Calculated properties

GFN1-xTB (tight binding) run on NaCl-type InP, at 1 GPa finished: mean atomic volume = 19.9 Å^3/atom [measured: InP (F-43m) at ambient pressure: volume 25.27 Å³/atom (diffraction)]
GGA-PBEsol run on TaTiSi4 [P2/c, #13], +1.5% biaxial strain parallel to (100), zero out-of-plane strain finished: DOS within ~0.4 eV of EF = 0.304 states/eV per atom, strain-induced change in total energy = 8.107 meV/atom, average in-plane stress (tensile positive) = 5.925 GPa
r²SCAN run on Mo4Co3Ir [Pmm2], at 6 GPa finished: DOS within ~0.2 eV of EF = 0.875 states/eV per atom
HSE run on TlAgCdS2 [P2/c, #13] finished: ΔEf = -0.40 eV/atom
rev-vdW-DF2 run on Ge2Bi2S2Te3 [R3m, #160], (0001)-plane biaxial strain: -0.8% finished: mean atomic volume = 28.4 Å^3/atom
r²SCAN run on K2Au2SnTe4 [C222, #21] (remark: doubtful: the gap is so narrow that the bands may be inverted) finished: hole effective mass (harmonic mean over directions) = 0.638 m0
r2SCAN+D3(BJ)-ATM run on CdHfN2 [P3m1, #156], lattice parameters set to ZnHfN2 values finished: theoretical band-gap energy = 2.24 eV
r²SCAN run on Nb2TaMo [Fm-3m, #225] finished: DOS within ~0.2 eV of EF = 1.056 states/eV per atom, Fermi-surface average of vF = 6.112 10⁵ m/s
r2SCANh run on stannite Cu2CdSnS4 [I-42m], +1% uniaxial strain along [100] finished: theoretical band-gap energy = 1.03 eV [measured: unstrained Cu2CdSnS4 (tetragonal, I-42m): band gap 1.4 eV]
DD-RSH-CAM run on Ga2Al2NP3 [Cm, #8], (100)-plane biaxial strain: +1% finished: theoretical band-gap energy = 1.24 eV
DFT-LDA run on PtNiF2 [R-3m, #166] finished: net magnetization = 0.50 Bohr magnetons per atom
DFT-LDA run on Mn5CoNi [R3m, #160], (0001)-plane biaxial strain: -1% finished: theoretical band-gap energy = 0.00 eV
r²SCAN run on K2BaIrO5 [Immm, #71], at 6 GPa finished: a = 3.795 Å, lattice parameter b = 5.778 Å, unit-cell edge length c = 12.21 Å, theoretical density = 6.049 g/cm3, mean nearest-neighbour distance = 2.159 Å, d_min(Ir–first shell) = 1.898 Å
rev-vdW-DF2 run on stibnite Sb2S3 [Pnma] finished: a = 11.34 Å, lattice parameter b = 3.869 Å, unit-cell edge length c = 11.04 Å, theoretical density = 4.661 g/cm3, mean nearest-neighbour distance = 2.554 Å [measured: a = 11.282, b = 3.83, c = 11.225 Å (diffraction, on the paper's own axes), density 4.63 g/cm³ (stibnite, calculated from X-ray cell)]
r2SCAN+D3(BJ) run on C11H12FIN4O3 [P1] finished: theoretical band-gap energy = 3.15 eV
HSE12s run on YRu3B2 [P6/mmm, #191] finished: mean atomic volume = 12.8 Å^3/atom [measured: volume 13.13 Å³/atom (diffraction)]
DFT-LDA run on Mg2LaTaO6 [R-3], at 5 GPa finished: theoretical lowest direct band-gap energy E_dir = 4.286 eV
r²SCAN run on Mg2ScNi9 [R-3m, #166] finished: net magnetization = 0.24 Bohr magnetons per atom
OFR2 run on FeCo3Zn4 [P4/mmm] finished: net magnetization = 0.77 Bohr magnetons per atom
GGA-PBEsol run on KScSSe [R3m, #160] finished: hole effective mass (harmonic mean over directions) = 0.413 m0, isotropic shear modulus μ (Hill approximation) = 30.88 GPa, E_VRH = 76.51 GPa, C11 = 95.00 GPa, C12 = 26.35 GPa
WC run on Sc2Ru4GaTl [P4/mmm, #123] finished: DOS within ~0.2 eV of EF = 1.230 states/eV per atom
r²SCAN run on Mg3Y4Co2 [P2/m, #10], -1.5% [100] uniaxial strain finished: first-shell Y bond distance (max.) = 2.917 Å, mean transverse normal strain = 0.572 %
AM05 run on HgZn5S5Se [P3m1, #156], under uniaxial strain of -2.4% in the [0001] direction, other dimensions fixed finished: 50th-percentile optical transition energy = 5.688 eV
r²SCAN run on hexagonal La2O2S [P-3m1] (remark: without LO-TO splitting) finished: ω_max(Γ) = 408 cm^-1
HSE run on CaRuCuSi2 [F222, #22], F222-ordered finished: DOS within ~0.4 eV of EF = 0.343 states/eV per atom
r²SCAN run on HgGa4As4S [R3m, #160], +2.4% biaxial strain parallel to (10-10), zero out-of-plane strain (remark: doubtful: the gap is so narrow that the bands may be inverted) finished: conduction-band effective mass = 0.03 m0
HSE run on Ba2ScBiN6 [P4/mmm, #123] finished: mean atomic volume = 15.9 Å^3/atom
PBEsol+D3 run on CdHgZn3Se5 [Imm2, #44], (001)-plane biaxial strain: +3% finished: conduction-band effective mass = 0.05 m0
SevenNet-0 (machine-learned potential) run on Cu8In2Sb [C2/m, #12] (remark: doubtful) finished: incompressibility = 100 GPa
GGA-PBEsol run on PtSi2 [Pnnm, #58] finished: incompressibility = 166 GPa
vdW-DF-C09 run on Sc4In3N7 [I4/mmm, #139], I4/mmm-type order, 57% pairs of dissimilar atoms finished: hole effective mass (harmonic mean over directions) = 0.554 m0
GGA-PBEsol run on Ag12Al5In [P-62m, #189] finished: mean atomic volume = 16.5 Å^3/atom